Computed values

Calculations on the (001) face of Ba$_2$Mn$_2$As$_2$O (C2/m, no. 12) with r2SCAN meta-GGA yield a surface formation energy of 0.48 J/m2.

With r2SCAN+U, we obtain for VW$_{12}$Mo$_{11}$O$_{48}$ (Cmmm, no. 65) a D$_{calc}$ of 8.04 g/cm³ and an energy relative to the most stable decomposition products of 0 meV atom⁻¹.

With r2SCAN meta-GGA, we obtain for Zr6Tl2O (Fm-3m) a bulk modulus B of 120 GPa.

Calculations on WB$_{26}$N$_{27}$ (Cm, no. 8) with r2SCAN meta-GGA yield a formation energy from the elements of -1.24 eV atom⁻¹.

With r2SCAN+rVV10, we obtain for Si2BP (I-42d) a formation energy from the elements of -0.21 eV atom⁻¹.

With r2SCAN meta-GGA, we obtain for SrGaGe$_2$ (P$\bar{3}$m1, no. 164) a formation energy from the elements of -0.46 eV atom⁻¹.

With r2SCAN meta-GGA, we obtain for MnTi16C8As7 (P-6m2) (NM calculation) a volume of 13.1 Å³ per atom.

Calculations on columbite-type ZnV$_2$O$_6$ with r2SCAN+U yield a calculated minimum direct energy gap of 2.51 eV. Measurements on ZnV2O6 (C2/m) find a smallest direct gap of 2.6 eV (powder, diffuse reflectance).

Calculations on CsLaCdS$_3$ (Cmcm, no. 63) with a learned potential, harmonic, on a structure that the potential relaxed and DFT didn't yield a frequency of the softest zone-centre optic mode with a machine-learning interatomic potential (negative when imaginary) of 37 cm^-1, a maximum phonon frequency at Γ from a machine-learned interatomic potential (no NAC) of 295 cm^-1, a MLIP-predicted frequency of the softest cell-doubling mode (negative for an unstable mode) of 16 cm^-1, a frequency of the most unstable phonon mode with a machine-learned interatomic potential (negative, or 0 if all modes are stable) of 0 cm^-1, a MLIP maximum phonon frequency of 307 cm^-1 and an average phonon frequency from a machine-learning interatomic potential of 155 cm^-1.

With r2SCAN meta-GGA, we obtain for magnetoplumbite-type SrCo$_{12}$O$_{19}$ a magnetic moment per atom of 0.00 Bohr magnetons per atom.

Calculations on CsAu2Bi2 (I4/mmm) with r2SCAN+rVV10 yield a formation energy from the elements of -0.19 eV atom⁻¹.

With r2SCAN+rVV10, we obtain for BaLa$_2$O$_4$ (Fd$\bar{3}$m, no. 227) an equilibrium crystal shape (ECS) elongation of 1, a flatness of the equilibrium crystal shape of 1, a weighted surface energy of the Wulff shape of 0.972 J/m2, a formation energy of a 5 nm nanoparticle of -3.290 eV atom⁻¹ and a Wulff crystal sphericity of 0.96.

Calculations on Y$_5$Mo$_2$O$_{12}$ (C2/m, no. 12) with r2SCAN meta-GGA yield a volume of 13.2 Å³ per atom. As measured, Y5Mo2O12 (C2/m) has a volume of 13.10 Å³/atom (diffraction).

Calculations on Ag$_{16}$Ga$_8$B$_8$TeSe$_{31}$ (P1, no. 1) with HSE06 hybrid DFT yield a formation energy from the elements of -0.36 eV atom⁻¹.

With r2SCAN meta-GGA, we obtain for HfPt4Zn3 (I4/mmm) a volume of 15.2 Å³ per atom.

Calculations on Ba$_5$Cr$_5$O$_{14}$ (P$\bar{3}$m1, no. 164) with HSE06 hybrid DFT yield a volume of 14.1 Å³ per atom.

Calculations on Cs$_{12}$PbHg$_{11}$Sb$_{12}$Se$_{36}$ (Cm, no. 8) with HSE06 hybrid DFT yield a calculated minimum direct energy gap of 1.93 eV, a calculated band gap including spin-orbit coupling of 1.73 eV, a D$_{calc}$ of 5.47 g/cm³ and an energy relative to the most stable decomposition products of 46 meV atom⁻¹.

With r2SCAN+rVV10, against HSE06's band edges, we obtain for the point defect As$_\text{Se}$ in Nd$_3$NSe$_3$ (Pnma, no. 62) (remark: 4f levels left out) a trap depth of the deepest defect level, relative to the nearest band edge of 0.54 eV, a donor ionization energy ΔE$_D$ from the conduction band edge of 1.32 eV and a depth of the impurity acceptor level above the top of the valence band of 0.54 eV.

Calculations on the (101) face of SrPdIn (Pnma, no. 62) with r2SCAN+rVV10 yield an electron work function of 2.80 eV.

Calculations on a neutral In vacancy in HgIn2Se3 (C2/m) (In-rich) with r2SCAN+rVV10 yield a ΔE$_f$ of 2.72 eV.

Calculations on Sr$_7$GeTa$_{32}$O$_{88}$ (P312, no. 149) with r2SCAN meta-GGA yield a D$_{calc}$ of 7.82 g/cm³, an energy relative to the most stable decomposition products of 7 meV atom⁻¹ and an atomisation energy per atom of 7.24 eV atom⁻¹.

Calculations on Gd$_2$Rh$_2$Pb (Cmmm, no. 65) with r2SCAN+rVV10 (remark: the magnetic order is undecided) yield a highest magnetic moment on any atom of 7.03 μ_B, a saturation magnetisation μ_0M_s of 0.00 T, a spin polarization ratio at the Fermi energy (absolute value) of 0.00 % and a FM stabilisation energy against the most favourable competing order of -1 meV per magnetic atom.

With r2SCAN+rVV10, we obtain for CrAl$_{15}$Sb$_{12}$As$_4$ (R3m, no. 160) a volume of 27.4 Å³ per atom.

With r2SCAN meta-GGA, we obtain for Cr$_3$B$_2$ (P4/mbm, no. 127) a volume of 8.9 Å³ per atom.

Calculations on the (311) face of ZnRh$_2$O$_4$ spinel with r2SCAN meta-GGA yield a surface formation energy of 1.87 J/m2.

With band alignment in G0W0 (on r2SCAN's bands), we obtain for the (001) face of TlLaTiO$_4$ (P4/nmm, no. 129) a G0W0 ionization potential of the most stable surface of 5.56 eV and a G0W0 electron affinity of 1.56 eV.

With RPBE, we obtain for the (130) surface of Zr4SiC2 (Cmcm) a DFT-RPBE adsorption energy E$_{ads}$ of N of -1.86 eV.

Calculations on Hf$_2$RuOs (Fm$\bar{3}$m, no. 225) with r2SCAN meta-GGA yield a bulk modulus B of 221 GPa.

With r2SCAN meta-GGA, we obtain for the point defect O$_\text{i}$ in Hf$_4$AuC$_2$N (R$\bar{3}$m, no. 166) a binding energy of an extra oxygen atom to the host lattice of 3.30 eV, a ΔV$_{rel}$(O_i) of 12.3 Å^3 and a ΔM$_{tot}$ of the cell on adding one O atom of 0.00 μ_B.

With r2SCAN meta-GGA, we obtain for Sc$_7$W$_{12}$TcO$_{48}$ (P1, no. 1) a G of 25 GPa and a Young modulus of 61 GPa.

Calculations on K4Zn3F10 (I4/mmm) with r2SCAN+rVV10 yield a magnetic moment per atom of 0.00 Bohr magnetons per atom.

With DD-r2SCANH with spin-orbit coupling, we obtain for β-Tl$_2$TeO$_3$ a DD-r2SCANH minimum direct gap minus fundamental gap of 0.02 eV.